Calculated properties

DFT-HSE06 gives In substituting for Tl in TlSbP2S6 (space group P21) (1 in 4) a calculated widest gap near the Fermi level of 2.703 eV and a calculated gap between filled and empty levels of 2.703 eV. In experiments on undoped TlSbP2S6 (P21), the band gap is 2.34 eV (powder, diffuse reflectance).
r2SCAN+SOC gives Tl4InBr5(110) surface (space group I4/m) (7.3 Å slab) an ionization potential of 5.23 eV.
PBEsol+D3(BJ) gives InAlTe2S (space group Cm) a volume of 27.1 Å³ per atom.
DFT-HSE06 predicts that Sc3RhGa3Si2(10-10) surface (space group P-62m) (17.0 Å slab) has a work function of 3.59 eV.
r2SCAN+rVV10 gives CrP2(100) surface (space group C2/m) (10.6 Å slab) a calculated band gap of 0.00 eV.
N12 gives Pd2Cd5In (space group P3m1) a volume of 19.9 Å³ per atom.
DFT-PBEsol gives VPd(100) surface (space group P4/nmm) (4.6 Å slab) a density of states within about 0.2 eV of the Fermi level of 0.925 states/eV per atom.
PBE0 predicts that alpha-PbO2 (remark: doubtful) has a calculated widest gap near the Fermi level of 0.822 eV and a calculated gap between filled and empty levels of 0.822 eV. In the lab, PbO2 (β, P42/mnm) shows an optical gap of 1.7 eV.
DFT (LDA) predicts that Hg2GeSiP4 (space group I-4) has an elastic Debye temperature of 320.1 K.
DFT (LDA) predicts that Sb substituting for S in CdHg2ZnS4 (space group I-42m) (1 in 16) has a calculated gap between filled and empty levels of 0.000 eV.
DFT-HSE06 gives P substituting for N in PdCu3N (space group Pm-3m) (1 in 7) a substitution energy of -0.62 eV.
DFT-r2SCAN gives a neutral Pd vacancy (V_Pd) in ZrPtPdIn (space group F-43m) (32 atoms/cell) a mean outward shift of the defect site's first shell of neighbours of -0.040 Å and a largest shift of a host atom of 0.055 Å.
r2SCAN+SOC gives SrAu2Al2(100) surface (space group I4/mmm) (6.5 Å slab) a density of states within about 0.2 eV of the Fermi level of 0.497 states/eV per atom.
DFT-PBEsol gives Nb4CuGaC2(11-20) surface (space group P-6m2) (4.7 Å slab) a work function of 3.79 eV.
PET-MAD-S 1.6+D3(BJ) (machine-learned potential) gives HfZrSSe3 (space group Cm) a shear modulus (Hill average) of 22.76 GPa, a Young's modulus (Hill average) of 56.08 GPa and a Poisson's ratio (Hill average) of 0.232.
DFT-r2SCAN predicts that Zn on the Al site (Zn_Al) in Ni5Al (space group Cmmm) (substituted fraction x = 1/6) has a density of states within about 0.4 eV of the Fermi level of 0.877 states/eV per atom, a spin polarisation near the Fermi level of -54.05 %, a net spin moment of the cell of 13.3 μB and a largest spin moment on one atom of 0.539 μB.
DFT-PBEsol gives a thin film exposing the (010) face of Ti3Ir2NiIn2Al (approximately 13 Å thick, indexed in the ordered unit cell, with Ga on the outermost In sites) a density of states within about 0.2 eV of the Fermi level of 0.738 states/eV per atom.
SG4 predicts that Pt4CuAgGa2 (space group Cmmm) (remark: doubtful: it includes the strain energy of another functional's geometry) has an energy of mixing from Pt2CuGa and Pt2AgGa in the I4/mmm structure of 10.85 meV/atom.
r2SCAN+D3(BJ)-ATM predicts that Ga4NP2Sb(11-20) surface (space group P3m1) (3.8 Å slab) has an ionization potential of 5.69 eV.
r2SCAN+SOC gives Pt2Pd7(10-10) surface (space group P-62m) (6.6 Å slab) (remark: doubtful: it includes the strain energy of another functional's geometry) a surface energy of 1.64 J/m².
AM05 predicts that In2MnZr2S6 (space group C2/m) (remark: not the ground state; doubtful: it includes the strain energy of another functional's geometry) has a formation energy of -1.03 eV per atom.
DFT-PBEsol predicts that Sb substituting for S in Zn4SSe3 (space group P-43m) (1 in 4) has a substitution energy of 2.77 eV.
DFT-PBEsol gives Ru on the Ir site (Ru_Ir) in Ti2IrAl3 (space group P6_3/mmc) (substituted fraction x = 1/6) a substitution energy of 0.86 eV.
GW (G0W0 from r2SCAN) gives neutral interstitial Ca (Ca_i) in Ca5CoO6 (space group C2/m) (36 atoms/cell) (remark: doubtful) a calculated widest gap near the Fermi level of 2.199 eV.
DFT-r2SCAN gives SnGe4Si(100) surface (space group I-4m2) (4.1-Å-thick slab passivated with hydrogen) a surface energy relative to the bulk and H2 molecules of 0.301 J/m².
r2SCAN+rVV10 gives La3NiSi3(010) surface (space group Imm2) (10.8 Å slab) a surface energy of 1.57 J/m².
DFT-r2SCAN gives a neutral Te-on-Zn antisite (site 7 of 7) in Zn7S6Te (space group R3m) (42-atom cell, from the pure elements) a formation energy of 3.36 eV.
r2SCAN+SOC predicts that the (100) surface of NbSiSb (space group P4/nmm) (9.1 Å film) has a surface energy of 1.70 J/m².
DFT (LDA) predicts that YMoN3(110) surface (space group P2_1/m) (8.9 Å slab) has a calculated band gap of 1.38 eV.
PET-MAD-S 1.6 (machine-learned potential) gives BaAg2Sn2(100) surface (space group I4/mmm) (9.6 Å slab) a surface energy of 0.74 J/m².
TASK predicts that a (111) film of Cs2ThI6 (about 14 Å thick (on the ordered crystal's own axes)) has an electron affinity of 2.18 eV.
r2SCAN+D3(BJ) gives an atomically thin sheet of ZnBi2F12 (space group P-1) (1-layer) a formation energy of -2.09 eV per atom.